YGaCl6 (space group Fm-3m); SevenNet-0 (machine-learned potential); ΔHf: -1.65 eV per atom
Ca2BiInS5 (space group Cmc21); DFT-PBEsol; hole eff. mass (directional harmonic avg.): 0.620 m0
Co2Cu3 (space group No. 166); DFT-PBEsol; magnetization M: 0.63 μB/atom
matlockite-type BaBrF; TPSS; theoretical band gap: 4.96 eV [experimental value: band gap 8.3 eV (excitation spectrum threshold)]
BBe2F2KO3 (space group No. 167), +6.75% [11-20]/[0001] shear strain; DFT-PBEsol; strain-induced change in total energy: 3.291 meV atom⁻¹; shear component of the stress tensor: 1.301 GPa
Lu3Ni2Pd (space group No. 123), -1% (100) biaxial strain; WC; density of states within about 0.2 eV of the Fermi energy: 0.602 states/eV per atom
BaBiCaO6Sn (space group No. 216), at 6 GPa; DFT (r2SCAN); density of states within about 0.2 eV of the Fermi energy: 0.104 states/eV per atom
Hf3O8Zr (space group No. 121), (001)-plane biaxial strain: +2%, cell clamped out of plane; DFT (LDA); theoretical band gap: 3.98 eV